β-TeO3, -1.5% (0001) biaxial strain | HSE06@PBE | computed band-gap energy: 2.70 eV [experiment: unstrained TeO3 (R-3c): band gap 3.1 eV (reanalysis of a published diffuse reflectance spectrum)]
r-BN | rVV10 | computed minimum vertical band gap: 4.651 eV [experiment: BN (hexagonal (h-BN), P63/mmc): smallest direct gap 6.45 eV (film, doped, 300 K, photocurrent excitation spectroscopy)]
SnHf3O8 (P3m1), +1.6% (0001) biaxial strain | LDA | conduction-band effective mass: 1.13 m_e
WReS2Te2 (P3m1) | rVV10 | calculated density: 8.709 g/cm3 | average nearest-neighbour interatomic distance: 2.548 Å | length of lattice vector a: 3.375 Å | cell parameter along the c axis: 13.33 Å | mean bond length between the Re site and its 6 nearest neighbours: 2.607 Å
antiperovskite Ca3SnO (Pm-3m), +0.75% uniaxial deformation along [001] | PBE (remark: without LO-TO splitting) | highest phonon wavenumber at q = 0 (without LO–TO splitting): 283 cm^-1
TaCrSiC (P-3m1), at 15 gigapascals | r²SCAN | volume per atom: 11.5 Å³/atom
Ge2PBr, isolated sheet, both in-plane lattice constants changed by +1% | PBEsol (remark: without LO-TO splitting) | highest phonon wavenumber at q = 0 (without LO–TO splitting): 372 cm^-1
LuNbO4 (P2_1) | PBE | length of lattice vector a: 5.195 Å | cell parameter along the b axis: 5.191 Å | cell parameter along the c axis: 5.398 Å | calculated density: 7.666 g/cm3 | average nearest-neighbour interatomic distance: 2.020 Å | β angle of the conventional unit cell: 98.95 degrees
Sc2TeO6 (R-3) | MACE-MPA-0 (machine-learned potential) | elastic constant C44: 35.30 GPa | ν_VRH: 0.163 | polycrystalline longitudinal sound velocity: 4.971 km s⁻¹ | polycrystalline shear wave velocity: 3.155 km s⁻¹ | elastic-constant Debye temperature TD: 417.6 K
PbSnTe2 (Pmma), +0.5% (001) biaxial strain | r²SCAN | longest Sn bond length in the first coordination shell: 3.235 Å | strain perpendicular to the (001) plane: -0.559 %
LiC (Immm), -1% (001) biaxial strain | GLLB-SC | computed band-gap energy: 5.74 eV
InPS4 (I-4), at 4 gigapascals | PBE | volume per atom: 22.3 Å³/atom [experiment: InPS4 (I-4) at ambient pressure: volume 23.87 Å³/atom (diffraction)]